Calculated properties

KBaPdH3 [P6_3/mmc, no. 194] by r2SCAN shifted to the HSE06 gap -> refractive index in the long-wavelength limit 2.25, high-frequency dielectric constant ε∞ 5.07, RI at 589 nm 2.47, birefringence in the long-wavelength limit 0.201, optical anisotropy Δn (589 nm) 0.264, direct absorption edge (α = 1 μm⁻¹) 2.84 eV
Ga4Se3S [P6_3mc, no. 186] by r2SCAN+rVV10 shifted to the HSE06 gap -> refractive index in the long-wavelength limit 2.63, high-frequency dielectric constant ε∞ 6.91, RI at 589 nm 2.85, birefringence in the long-wavelength limit 0.050, optical anisotropy Δn (589 nm) 0.067, direct absorption edge (α = 1 μm⁻¹) 2.21 eV [experimental value: Ga4Se3S (alloy, P-6m2): refractive index = 2.78 (in the basal plane, 300 K, near-normal reflectance)]